Calculated properties

## NaCaP (F-43m)
DFT (PBEsol) results
average electron effective mass: 0.66 mₑ

## 4H-SnS2, I_S defect (site 2 of 2), 1 in every 16 substituted
HSE06+D3(BJ) results
computed largest Eg near the Fermi energy: 1.710 eV
computed energy gap between occupied and unoccupied states: 0.000 eV
observed: undoped SnS2 (4-layer polytype, P63mc): band gap 2.22 eV (optical absorption)

## Pt2Au19Cu14 (P-1), middle pair
DFT (r2SCAN) results
N(E) within ~0.4 eV of EF: 0.293 states/eV per atom
pair binding energy (negative = bound): 0.019 eV

## tetragonal Np2SO (P4/mmm)
SevenNet-l3i5 (machine-learned potential) results
V/N: 19.3 Å^3/atom